{"compound": "Ta4CrC4", "space_group": "I4/m", "method": "MACE-MPA-0 (machine-learned potential)", "lowest optical phonon at the zone centre (negative if imaginary) [cm⁻¹]": 125.7}
{"compound": "Al3AgCo2", "space_group": "P3m1", "method": "PBEsol", "density [g/cm³]": 6.040, "mean distance to the nearest neighbour [Å]": 2.576, "lattice constant a [Å]": 2.735, "lattice constant c [Å]": 13.01, "mean distance from the Ag site to its 12 nearest neighbours [Å]": 2.752}
{"compound": "TiHf2Te6", "space_group": "C2/m", "system": "biaxial ε∥ = +1%, (100) plane", "method": "r2SCAN+D3(BJ)", "lattice constant a [Å]": 17.65, "lattice constant b [Å]": 3.937, "lattice constant c [Å]": 8.361, "density [g/cm³]": 7.031, "mean distance to the nearest neighbour [Å]": 2.826, "shortest distance from Ti to its first shell of neighbours [Å]": 2.794}
{"compound": "La3Si4Sn2", "space_group": "C2/m", "system": "with the lattice vectors of La3Ga4Sn2", "method": "PBEsol", "density of states within about 0.2 eV of the Fermi level [states/eV per atom]": 0.609}
{"compound": "Fe2TiSr3O9", "space_group": "P4/mmm", "method": "WC", "calculated band gap [eV]": 0.00}
{"compound": "ScLuO3", "space_group": "R3m", "system": "with the lattice vectors of GaScO3", "method": "B3LYP", "calculated smallest direct gap [eV]": 5.538}
{"compound": "U2Ir2Sn", "space_group": "P4/mbm", "method": "PBEsol", "density [g/cm³]": 16.22, "mean distance to the nearest neighbour [Å]": 2.782, "lattice constant a [Å]": 7.580, "lattice constant c [Å]": 3.490, "mean distance from the Ir site to its 9 nearest neighbours [Å]": 2.872}
{"compound": "CsH", "space_group": "Pm-3m", "system": "+3% biaxial strain in the (111) plane, other dimensions held", "method": "PBEsol", "remark": "without LO-TO splitting", "highest zone-center phonon [cm⁻¹]": 354}
{"compound": "Pt2NiAuAl6", "space_group": "P3m1", "method": "EAM (force field)", "lowest optical phonon at the zone centre (negative if imaginary) [cm⁻¹]": 17.66}
{"compound": "IrBa", "space_group": "R-3m", "method": "r²SCAN", "density of states within about 0.2 eV of the Fermi level [states/eV per atom]": 1.333, "mean Fermi velocity [10⁵ m/s]": 2.837}
{"compound": "Pb2SnSTe2", "space_group": "C2/m", "system": "ordered, space group C2/m", "method": "PBEsol", "remark": "doubtful: it relaxed to a cell whose proportions differ from the given one's by over 8%", "formation energy [eV per atom]": -0.37}
{"compound": "BaFe2SnO6", "space_group": "P4/mmm", "method": "MS-PBEl", "remark": "doubtful", "density of states within about 0.2 eV of the Fermi level [states/eV per atom]": 0.307}
{"compound": "Al5CoRu5Mo", "space_group": "I-4m2", "method": "PBEsol", "lowest optical phonon at the zone centre (negative if imaginary) [cm⁻¹]": 123.1}
{"compound": "TaLaSrBaO6", "space_group": "Cm", "method": "mBJ", "remark": "doubtful", "hole mass (harmonic mean over directions) [m_e]": 3.810}
{"compound": "MgSnPbTe3", "space_group": "Imm2", "system": "biaxial ε∥ = +1%, (100) plane", "method": "r²SCAN", "calculated smallest direct gap [eV]": 1.063}
{"compound": "Al2NiPt", "space_group": "P4/mmm", "method": "LDA", "remark": "doubtful: it includes the strain energy of another functional's geometry", "energy relative to the Fm-3m structure [meV/atom]": 17.58}
{"compound": "Hf3C2Sb", "space_group": "P63/mmc", "system": "-0.75% biaxial strain in the (0001) plane", "method": "SevenNet-l3i5 (machine-learned potential)", "volume [Å³ per atom]": 15.9}
{"compound": "O3-ScNaO2", "system": "applied [0001]–[1-100] shear of +6.75%", "method": "DD-RSH-CAM", "onset of strong absorption (10 per μm) [eV]": 8.372, "reflectance at 589 nm [%]": 7.277, "refractive index at 589 nm": 1.739, "extinction coefficient at 589 nm": 0.000, "refractive index at 193 nm": 1.959, "extinction coefficient at 193 nm": 0.000}
{"compound": "Al5GaSbAs5", "space_group": "Pmm2", "method": "HSE06", "formation energy [eV per atom]": -0.54}
{"compound": "Ni4Co3", "space_group": "I4/mmm", "method": "PBEsol", "lattice constant a [Å]": 2.438, "lattice constant c [Å]": 24.38, "density [g/cm³]": 9.434, "mean distance to the nearest neighbour [Å]": 2.438, "shortest distance from Co to its first shell of neighbours [Å]": 2.438, "longest distance from Co to its first shell of neighbours [Å]": 2.443}
{"compound": "C6H16ClN", "space_group": "P31c", "system": "under 0.5 GPa", "method": "r2SCAN+D3(BJ)", "lattice constant a [Å]": 8.070, "lattice constant c [Å]": 6.828, "density [g/cm³]": 1.187, "mean distance to the nearest neighbour [Å]": 1.125, "shortest distance from Cl to its first shell of neighbours [Å]": 2.011, "longest distance from Cl to its first shell of neighbours [Å]": 2.011, "observed": "C6H16ClN (P31c) at ambient pressure: a = 8.254, c = 6.996 Å (120 K, diffraction)"}
{"compound": "Al2MoTi3", "space_group": "Cmmm", "system": "with the lattice vectors of Ti3MoGa2", "method": "r²SCAN", "bulk modulus [GPa]": 154}
{"compound": "Cd3SSeTe", "space_group": "Imm2", "method": "BLYP", "formation energy [eV per atom]": -0.47}
{"compound": "SrPdAgAsSb", "space_group": "P4/nmm", "method": "r²SCAN", "formation energy [eV per atom]": -0.63}
{"compound": "Cr2YSi2", "space_group": "I4/mmm", "system": "biaxial ε∥ = +1%, (001) plane", "method": "r²SCAN", "density of states within about 0.2 eV of the Fermi level [states/eV per atom]": 0.413, "largest spin moment on one atom [μB]": 2.617}
{"compound": "Sn3NiPd12", "space_group": "P4/mmm", "method": "MACE-MPA-0 (machine-learned potential)", "formation energy [eV per atom]": -0.37}
{"compound": "MgYNi4", "space_group": "F-43m", "system": "+1% uniaxial strain along [110]", "method": "r²SCAN", "density of states within about 0.2 eV of the Fermi level [states/eV per atom]": 0.762, "energy relative to the unstrained cell [meV/atom]": 0.636, "uniaxial stress, positive in tension [GPa]": 1.591}
{"compound": "C7H7NO2Se4", "space_group": "P21/c", "system": "with the lattice vectors of C7H7NO2S4", "method": "rVV10", "hole mass (harmonic mean over directions) [m_e]": 2.340}
{"compound": "UCs2S4", "space_group": "I4/mmm", "method": "r2SCAN+D4", "remark": "doubtful", "mean electronic relative permittivity": 6.979, "long-wavelength refractive index (mean over directions)": 2.642}
{"compound": "Sn2InAu6", "space_group": "C2/m", "system": "applied [100]–[010] shear of +2.25%", "method": "PBEsol", "mean distance to the nearest neighbour [Å]": 2.829, "shortest distance from In to its first shell of neighbours [Å]": 2.835, "longest distance from In to its first shell of neighbours [Å]": 2.913}
{"compound": "Mo3Al", "space_group": "Fm-3m", "method": "EAM (force field)", "bulk modulus [GPa]": 172}
{"compound": "Pd2BaSi", "space_group": "P63/mmc", "method": "PET-OMAD-S (machine-learned potential)", "formation energy [eV per atom]": -0.69}